Calculated properties

With DFT-PBEsol, we obtain for hafnium palladium silicide (Hf₂PdSi₂) (space group C2/m) a volume of 16.4 Å^3/atom.
With DFT (LDA), we obtain for Al₆PSb₅ (space group Pmmm) (under an applied pressure of 3 GPa) a near-Fermi-level density of states (DOS, window half-width ≈ 0.4 eV) of 0.472 states/eV per atom.
With PBEsol+D3(BJ), we obtain for CTe₂ (space group Pbcn) (remark: doubtful) an effective mass of electrons of 0.83 m0.
With HLE17, we obtain for C₂H₆N₄Se₂ (space group P2₁/c) a calculated energy gap of 1.43 eV.
Calculations on TaRu (space group Cmcm) (on the lattice of TaCu) with DFT-r2SCAN yield a near-Fermi-level density of states (DOS, window half-width ≈ 0.2 eV) of 0.988 states/eV per atom.
Calculations on Hf4Ga2GeC (space group P-3m1) with SevenNet-l3i5 (machine-learned potential) yield a single-crystal elastic constant C44 of 56.23 GPa, a Poisson's ratio ν_H in the Hill approximation of 0.354, an isotropic aggregate V_P of 3.966 km s⁻¹, a transverse wave speed c_T in a polycrystalline solid of 1.887 km s⁻¹ and a Debye temperature Θ_D from the average sound velocity of 241.0 K.
Calculations on Pt3MoSe6Te2 (space group Pmm2) (on the lattice of W3MoSe6Te2) with r2SCAN+D3(BJ) yield an average nearest-neighbour interatomic distance of 2.561 Å and an average distance from the Pt site to its 6 nearest neighbors of 2.636 Å.
With DFT-HSE06, we obtain for In4AlN3Sb2 (space group Cm) a calculated energy gap of 0.00 eV.
Calculations on intermetallic Sr₂CoPd₃Ga₄ (space group P4̄m2) with DFT-r2SCAN (remark: doubtful: it relaxed to a cell whose proportions differ from the given one's by over 8%) yield a heat of formation of -0.62 eV/atom.
With PBEsol+SOC, we obtain for Mn₂AlB₂ MAB phase a near-Fermi-level density of states (DOS, window half-width ≈ 0.2 eV) of 0.547 states/eV per atom, a maximum local spin moment of 0.347 Bohr magnetons and a maximum absolute site-resolved orbital moment m_orb of 0.001 Bohr magnetons. Measurements on it find an ordered moment of 0.71 μB (for Mn, at 1.6 K, by neutron diffraction).
With DFT-HSE06, we obtain for potassium cadmium tin iodide (K₂CdSnI₆) (space group R3) (biaxially strained by +1% in the (0001) plane) a calculated energy gap of 1.89 eV.
With DFT-r2SCAN, we obtain for intermetallic WMo₃ (space group P2₁/m) a heat of formation of 0.37 eV/atom.